Formula	Space group	Functional	Cell volume per atom [Å³/atom]	measured
Zn2SSe	P3m1	Stillinger-Weber (force field)	21.3	-
SnS2	Fd-3m	SevenNet-l3i5 (machine-learned potential)	24.4	-
Tl2TiF6	#164	PET-MAD-S 1.6 (machine-learned potential)	16.1	-
In2AlP2Sb	#44	DFT-r2SCAN	26.8	-
Lu2GeSiO7	#8	MACE-MPA-0 (machine-learned potential)	13.2	-
HfTiSi4	#38	PET-OMAD-S (machine-learned potential)	14.9	-
CdMgAl3GaO8	R3m	DFT-PBEsol	10.2	-
SnGe3	#156	DFT-r2SCAN	25.8	-
GeSi2C2Sn	#156	PET-MAD-S 1.6 (machine-learned potential)	15.5	-
Ru2GeSi	#4	DFT-PBEsol	13.5	-
cubic BaZrO3	-	optB88-vdW	15.1	volume 14.73 Å³/atom (diffraction)
Pt2Pd3	#71	SevenNet-l3i5 (machine-learned potential)	15.5	-
Cd2Ni5Zn5	#164	MACE-MPA-0 (machine-learned potential)	14.6	-
rock salt CsCl	#225	DFT-r2SCAN	42.7	volume 43.24 Å³/atom (diffraction)
YAl5N6	#10	DFT-r2SCAN	9.4	-
Ta2O5	#65	DFT-PBE	14.1	Ta2O5 (Pmmm): volume 12.73 Å³/atom (diffraction)